Calculated properties

CaLa₂Si₆ (space group P6/mmm) | DFT (r2SCAN) | D_calc 4.21 g/cm³
La₄FeGa₃O₁₂ (space group P-1) | r2SCAN+U | bulk modulus 184 GPa
orthorhombic GeS (space group Pnma) | hybrid DFT (HSE06) | theoretical lowest direct bandgap 1.70 eV | theoretical band gap including spin-orbit coupling 1.69 eV [measured: smallest direct gap = 1.6 eV (single crystal, room-temperature absorption), band gap = 1.8 eV (300 K)]
TiNbSi₂Sb₂ (space group P4mm) | DFT (r2SCAN) | Sb 5s orbital occupancy per atom 1.6 | mean energy of the filled antimony 5s states measured from the Fermi level -9.51 eV | Sb 5p orbital occupancy per atom 3.3 | mean energy of the filled antimony 5p states measured from the Fermi level -3.31 eV